Formula  Space group  Case  Functional  Remark  Computed bandgap [eV]  experiment
Hf4CN3  Cmmm  (100)-plane biaxial strain: +2%  DFT-r2SCAN  -  0.00  -
silica  Ima2  (100)-plane biaxial strain: +0.75%  HSE06@PBE  -  7.44  unstrained SiO2 (hexagonal, P3121): band gap = 8.9 eV (direct)
ZnCdSn2O6  R3  at 10 GPa  DFT-r2SCAN  -  2.09  -
AlBAs2  P3m1  -  PBE+D3(BJ)  doubtful  0.00  -
ordered Sn0.25Si0.75C  Pmm2  -  GW (G0W0 from PBE)  -  1.58  -
ordered Cd0.5Zn0.5Te  R3m  applied [1-100]–[0001] shear of +2.4%  DFT-PBE  -  0.57  -
Ru5CoLu2B4  Cmmm  (010)-plane biaxial strain: +2%  rSCAN  -  0.00  -
trizinc diantimonide  Pn-3m  -  r2SCAN+rVV10  -  0.00  -
gallium phosphide  -  -  GW (G0W0 from PBE)  -  2.20  band gap = 2.24 eV (p-type)
ReMo3S8  Pmm2  -  vdW-DF-C09  -  0.00  -
SnPbSSe  R3m  (0001)-plane biaxial strain: +1.6%  r2SCANh  -  0.00  -
AgCuCo2  P3m1  -  LAK  -  0.00  -
ZnSe  P63mc  on the lattice of ZnS  HSE06@PBE  -  2.93  unstrained ZnSe (cubic, F-43m): band gap = 2.67 eV (300 K)
NbMo3S7Se  P3m1  -0.5% biaxial strain in the (0001) plane  BLYP  -  0.00  -
potassium aurate  Cmcm  +2% strain applied along the [001] axis  DFT (LDA)  -  1.18  -
RuTiBa2O6  P4/mmm  -  DFT-r2SCAN  -  0.00  -
GeSi2N4  Pm  uniaxial ε_[100] = +1.6%, ε⊥ = 0  DFT-PBEsol  -  3.52  -
γ-Si3N4  Fd-3m  at 6 GPa  PBE0@PBE  -  5.52  Si3N4 (cubic spinel, Fd-3m) at ambient pressure: band gap = 4.8 eV (powder, soft X-ray absorption and emission spectroscopy)
CdBaPF  P4/nmm  -  GW (G0W0 from PBE)  -  1.88  -
rutile-type zirconium dioxide  P42/mnm  -  HSE06@PBE  -  5.52  ZrO2 (phase not stated): band gap = 5.7 eV (approximate)
15R-zinc sulphide  -  -  DFT-HSE06  -  3.26  ZnS (zincblende, F-43m): band gap = 3.66 eV (300 K)
ScN  P-6m2  -  DFT-PBEsol  -  0.00  ScN (rock salt, Fm-3m): band gap = 1.2 eV (ARPES)
ordered W0.5Mo0.5O3  -  2D form, uniaxial Δa/a0 = +2.4% at fixed transverse dimensions, with a the shortest lattice vector  HSE06@PBE  -  2.74  -
antifluorite lithium telluride  -  -  WC  -  2.32  -
ordered Sn0.375Ge0.625S0.5Se0.5  -  2D form, ε_biax = +1% in plane  GLLB-SC  -  1.38  -
M'-type yttrium tantalate  -  +0.5% strain applied along the [010] axis  optB88-vdW  -  4.07  YTaO4 (P2/c): optical gap = 5.1 eV (at an unstated temperature, from absorption and luminescence, on a powder)
MgSnSiO5  Amm2  +1.6% uniaxial strain along [001]  DFT-r2SCAN  -  2.92  -
ZnO  P42/mnm  -  HSE06@PBE  -  2.54  ZnO (hexagonal, P63mc): band gap = 3.35 eV
GaAl2As2Sb  P3m1  -  DFT (LDA)  -  0.00  -
Hf3ZrO8  P-42m  -  DFT-PBEsol  -  4.36  -
CuNa3I4  R-3m  0.5 GPa  DFT-PBE  -  1.83  -
cubic perovskite yttrium orthoaluminate  -  15 GPa  HSE06@PBE  -  4.79  -